First-principles data

CSn2N4 (space group No. 6) was studied in DFT-PBE, where its volume per atom equals 13.1 Å3/atom.
Within rev-vdW-DF2, Cd2Si2P3I3 (space group No. 8) (at 1 gigapascals) is found to have a volume per atom of 24.1 Å3/atom.
SnSi2O6 (space group No. 21) (at 2 gigapascals) was studied in DFT-PBE, where its volume per atom equals 16.0 Å3/atom.
Within DFT-PBEsol, ordered PtGe0.25Si0.75 (space group No. 6) (+1.2% strain applied along the [100] axis) is found to have a volume per atom of 15.3 Å3/atom.
Within PBE+D3(BJ), β-tin nitride is found to have a volume per atom of 16.9 Å3/atom.
magnesium titanate (space group No. 160) was studied in DFT-PBE, where its volume per atom equals 12.1 Å3/atom. As measured, MgTiO3 (R-3) has a volume of 10.25 Å³/atom (diffraction).
Ga4TeSeS2 (space group P3m1) was studied in optB88-vdW, where its volume per atom equals 25.7 Å3/atom.
Within PET-OMat-S (machine-learned potential), lithium niobate (space group No. 12) (-1.6% strain applied along the [010] axis) is found to have a volume per atom of 12.8 Å3/atom. When unstrained LiNbO3 (R3c) is measured, the volume is 10.63 Å³/atom (293 K, diffraction).
ordered Hf0.5Ti0.5O2 (space group No. 115) was studied in DFT-PBEsol, where its volume per atom equals 10.3 Å3/atom.
Within PBE+D3(BJ), W4S5Se3 (space group Cm) is found to have a volume per atom of 18.3 Å3/atom.
Within DFT (r2SCAN), GaScAl2O6 (space group Pmma) (Pmma order with 33% unlike pairs) is found to have a volume per atom of 9.4 Å3/atom.
Within revPBE, cubic gallium arsenide ((001)-plane biaxial strain: -3%) is found to have a volume per atom of 23.6 Å3/atom. When unstrained GaAs (F-43m) is measured, the volume is 22.59 Å³/atom (diffraction).
fcc aluminum ((001)-plane biaxial strain: +1%) was studied in DFT-PBEsol, where its volume per atom equals 16.4 Å3/atom. As measured, unstrained Al (Fm-3m) has a volume of 16.41 Å³/atom (diffraction).
WMoO6 (space group Pm) was studied in rVV10, where its volume per atom equals 12.9 Å3/atom.
Within GFN1-xTB (tight binding), InGa3P3As (space group No. 8) is found to have a volume per atom of 23.3 Å3/atom.
boron nitride (space group No. 42) (at 2 gigapascals) was studied in rev-vdW-DF2, where its volume per atom equals 8.5 Å3/atom. Measurements on BN (F-43m) at ambient pressure find a volume of 5.91 Å³/atom (diffraction).
ordered Sn0.75Si0.25 (space group No. 156) was studied in GFN1-xTB (tight binding), where its volume per atom equals 30.7 Å3/atom.
Within DFT-PBEsol, Li12Au4SO11 (space group No. 38) is found to have a volume per atom of 11.1 Å3/atom.
Within PBEsol+D3, AuAlS2 (space group P63/mmc) is found to have a volume per atom of 18.7 Å3/atom.
Within MACE-MPA-0 (machine-learned potential), Rb4CuPBr3 (space group No. 187) is found to have a volume per atom of 42.4 Å3/atom.
wurtzite zinc sulfide (space group No. 186) was studied in DFT-PBEsol, where its volume per atom equals 19.3 Å3/atom. Measurements on it find a volume of 19.81 Å³/atom (diffraction).
cubic BaFeO3 (space group Pm-3m) (spins alternating (110) planes) was studied in DFT-PBEsol, where its volume per atom equals 12.0 Å3/atom. Experiment gives BaFeO3 (R3m) a volume of 13.08 Å³/atom (293 K, diffraction).
Cs5ClBr4 (space group I4/m) was studied in PET-OMat-S (machine-learned potential), where its volume per atom equals 49.4 Å3/atom.
Within DFT-PBEsol, NaN3 (space group C2/m) (at 1.5 GPa) is found to have a volume per atom of 13.3 Å3/atom.
marcasite-type FeSe2 (space group Pnnm) (-1.5% uniaxial strain along [001]) was studied in DFT (LDA) (remark: doubtful), where its volume per atom equals 15.6 Å3/atom. Experimentally, unstrained FeSe2 (Pnnm) has a volume of 16.51 Å³/atom (148 K, diffraction).
Nb3Ni3SnGeSi2 (space group Pm) was studied in rev-vdW-DF2, where its volume per atom equals 15.7 Å3/atom.
Ag3Sb (space group No. 25) (+1.6% strain applied along the [100] axis) was studied in DFT (r2SCAN), where its volume per atom equals 19.7 Å3/atom. Experiment gives unstrained Ag3Sb (Pmm2) a volume of 18.93 Å³/atom (diffraction).
hexagonal tungsten trioxide (space group No. 191) was studied in DFT-PBE, where its volume per atom equals 15.1 Å3/atom. As measured, it has a volume of 14.99 Å³/atom (diffraction).
Within DFT-PBE, In2PAs (space group R3m) is found to have a volume per atom of 28.0 Å3/atom.
cuprite cuprous oxide ((110)-plane biaxial strain: +2.4%) was studied in DFT (r2SCAN), where its volume per atom equals 12.9 Å3/atom. In the lab, unstrained Cu2O (Pn-3m) shows a volume of 12.96 Å³/atom (diffraction).
SnSi3C2Ge2 (space group No. 35) (at 2.5 gigapascals) was studied in PET-OMat-S (machine-learned potential), where its volume per atom equals 16.3 Å3/atom.
KYS2 (space group R-3m) was studied in WC, where its volume per atom equals 25.2 Å3/atom. Measurements on it find a volume of 25.54 Å³/atom (293 K, diffraction).